B2 RuTi was studied in HSE06 hybrid DFT, where its volume per atom equals 14.2 A^3/atom. As measured, RuTi (Pm-3m) has a volume of 14.47 Å³/atom (diffraction). Within SOGGA, FeMg2Pt3 [P4/mmm] is found to have a volume per atom of 14.7 A^3/atom. In2ScZn [P4/mmm] was studied in DFT (PBEsol), where its volume per atom equals 19.6 A^3/atom. chalcopyrite AGSe (at 1 GPa) was studied in PET-OMAD-S (machine-learned potential), where its volume per atom equals 23.9 A^3/atom. Experimentally, AgGaSe2 (I-42d) at ambient pressure has a volume of 24.26 Å³/atom (diffraction). ordered CrTa0.5Nb0.5C2 [Cmmm] was studied in r2SCAN meta-GGA, where its volume per atom equals 10.4 A^3/atom. BiCa2KO5 [Immm] was studied in DFT (PBEsol), where its volume per atom equals 15.4 A^3/atom. In3ScSe4Te2 [Cm] was studied in rev-vdW-DF2, where its volume per atom equals 29.4 A^3/atom. Al3Ru7 [C2/m] was studied in DFT (PBEsol), where its volume per atom equals 13.4 A^3/atom.